Simulation summary

L11 CuNi by DFT-PBEsol (remark: doubtful) → density of states within about 0.2 eV of the Fermi energy 0.839 states/eV per atom, degree of spin polarisation around E<sub>F</sub> -23.68 %, largest atomic spin magnetic moment 0.183 Bohr magnetons, (ρλ)_avg over directions 7.463 10⁻¹⁶ Ω m², bulk resistivity × MFP, basal plane 6.420 10⁻¹⁶ Ω m²
trigonal As<sub>3</sub>Ga<sub>8</sub>N<sub>5</sub> in No. 156 by SCAN → density of states within about 0.4 eV of the Fermi energy 0.182 states/eV per atom
monoclinic Cd<sub>3</sub>O<sub>10</sub>Te<sub>3</sub> in No. 4 by DFT-PBEsol → mean atomic volume 14.6 A^3/atom
hexagonal indium(II) telluride in No. 194 by DFT-HSE06 → calculated electronic band gap 0.71 eV [experimental value: InTe (P63/mmc): band gap 2.1 eV (film, 1 layer, scanning tunnelling spectroscopy)]
rock-salt scandium mononitride by PW91 → mean atomic volume 11.5 A^3/atom [experimental value: volume 10.94 Å³/atom (diffraction)]
Pt4CoAl3 in P3m1, on the lattice of Rh4CoAl3 by DFT-PBEsol → net magnetization 0.11 μB/atom
24R-SiC in R3m, -1.5% biaxial strain in the (0001) plane, other dimensions held by DFT-PBEsol → electron effective mass 0.47 m0 [experimental value: unstrained SiC (phase not stated): electron mass 0.6 m_e (mean value)]
monoclinic Al<sub>24</sub>CrCu in No. 12 by DFT-PBE → lattice constant a 10.67 Å, lattice parameter b 7.492 Å, unit cell dimension c 10.72 Å, angle between the a and c axes of the conventional cell 90.20 degrees